Calculated properties

BaCrNiAs₂ (I4̄m2), +3.6% (100) biaxial strain by HSE06 (remark: doubtful) → N(E) within ~0.2 eV of EF 0.199 states/eV per atom, spin polarization around the Fermi energy 99.59 %, largest on-site spin moment 3.400 μB
ZrRh₂Au (P4/mmm), using the ZrRh₂Cu cell parameters by PBEsol → N(E) within ~0.2 eV of EF 0.710 states/eV per atom, Fermi-surface average of vF 3.591 10⁵ m/s
Y₄Au₃Cd (P4/mmm) by vdW-DF2 → N(E) within ~0.2 eV of EF 0.732 states/eV per atom
BaPdZn₂Al (Imm2), at p = 2 GPa by HSE12s → N(E) within ~0.2 eV of EF 0.464 states/eV per atom
HfFe₄Pd (F4̄3m), applied [110]–[001] shear of +6.75% by LDA → N(E) within ~0.2 eV of EF 1.151 states/eV per atom, spin polarization around the Fermi energy -25.35 %, largest on-site spin moment 2.010 μB
TiSnTe₄ (P3m1) by rVV10 → N(E) within ~0.2 eV of EF 0.665 states/eV per atom, modulus of rigidity (Hill average) 7.53 GPa, Hill Young's modulus EH 20.88 GPa, C11 58.12 GPa, C12 29.73 GPa, C13 20.31 GPa
Zr3O (P6322) by HSE06 → N(E) within ~0.2 eV of EF 0.490 states/eV per atom
Ba₂SrCa (Cmm2) by r2SCAN+SOC → N(E) within ~0.2 eV of EF 1.323 states/eV per atom
SrZn2Ge2 (P-3m1) by r2SCAN+D3(BJ) → N(E) within ~0.2 eV of EF 0.476 states/eV per atom
CuAl₂ (P2/m) by HSE03 → N(E) within ~0.2 eV of EF 0.271 states/eV per atom
Ga3AlP2Bi2 (R3m) by r2SCAN → N(E) within ~0.2 eV of EF 0.077 states/eV per atom
L12 Fe₃Ga, -1% (001) biaxial strain by LAK → N(E) within ~0.2 eV of EF 0.597 states/eV per atom, Fermi-surface average of vF 3.885 10⁵ m/s, spin polarization around the Fermi energy -45.47 %, largest on-site spin moment 2.847 μB, energy relative to the unstrained structure -0.308 meV per atom, average in-plane stress (σxx + σyy)/2 (tensile > 0) 0.410 GPa; vs measured: unstrained Fe3Ga (Fm-3m): ordered moment 1.7 μB (for Fe)
HfPt₃B (Pm3̄m) by mBEEF → N(E) within ~0.2 eV of EF 0.710 states/eV per atom
TiRu2RhAl2 (Cmmm), -1.2% uniaxial strain along [010] by TM → N(E) within ~0.2 eV of EF 0.394 states/eV per atom
ZrRhPtAu (Pmmm) by r2SCAN+SOC → N(E) within ~0.2 eV of EF 0.104 states/eV per atom
BaAuSn (P6̄m2) by HSE06 → N(E) within ~0.2 eV of EF 0.423 states/eV per atom, Fermi-surface average of vF 6.051 10⁵ m/s, modulus of rigidity (Hill average) 21.95 GPa, Hill Young's modulus EH 55.81 GPa, C11 96.86 GPa, C12 38.39 GPa